CuAl2-type FeGe2, at 9 GPa by PBEsol → density of states within about 0.2 eV of the Fermi level 0.496 states/eV per atom, spin polarisation near the Fermi level -32.59 %, largest spin moment on one atom 1.058 μB [experimental value: FeGe2 (I4/mcm) at ambient pressure: ordered moment 1.2 μB (for Fe)]
CaRu2SiP in No. 107 by HISS+SOC → density of states within about 0.2 eV of the Fermi level 0.383 states/eV per atom
PtCoO2 in No. 166, at 5 GPa by vdW-DF3-opt2 → density of states within about 0.2 eV of the Fermi level 0.144 states/eV per atom
D022 VAl3 in I4/mmm by r2SCAN+rVV10 → density of states within about 0.2 eV of the Fermi level 0.208 states/eV per atom, mean Fermi velocity 2.060 10⁵ m/s
3R-TaS2, -1% biaxial strain in the (0001) plane by r2SCAN+rVV10 → density of states within about 0.2 eV of the Fermi level 0.726 states/eV per atom, mean Fermi velocity 2.772 10⁵ m/s, energy relative to the unstrained cell 3.657 meV/atom, mean in-plane stress, positive in tension -2.905 GPa
Ti3VC2Ge2 in No. 156 by LDA → density of states within about 0.2 eV of the Fermi level 0.553 states/eV per atom
SrLiIn4Pd2 in No. 71 by SG4 → density of states within about 0.2 eV of the Fermi level 0.398 states/eV per atom
CaRu2As2 in No. 139 by PBEsol → density of states within about 0.2 eV of the Fermi level 0.301 states/eV per atom, Drude plasma energy (mean over directions) 3.832 eV, Drude plasma energy (in the basal plane) 3.404 eV, Drude plasma energy (along c) 4.569 eV, resistivity times mean free path, ρλ (mean over directions) 19.68 10⁻¹⁶ Ω m², resistivity times mean free path, ρλ (in the basal plane) 24.30 10⁻¹⁶ Ω m²
Cu3SbS4 in No. 215, -2.4% uniaxial strain along [111] by r²SCAN → density of states within about 0.2 eV of the Fermi level 0.227 states/eV per atom, energy relative to the unstrained cell 3.281 meV/atom, uniaxial stress, positive in tension -2.219 GPa
HfTi3Al2 in No. 164 by r2SCAN-L → density of states within about 0.2 eV of the Fermi level 1.013 states/eV per atom
TiPSe in No. 71 by HSE06 → density of states within about 0.2 eV of the Fermi level 0.116 states/eV per atom
In2GaP2Bi in Cm by TASK → density of states within about 0.2 eV of the Fermi level 0.014 states/eV per atom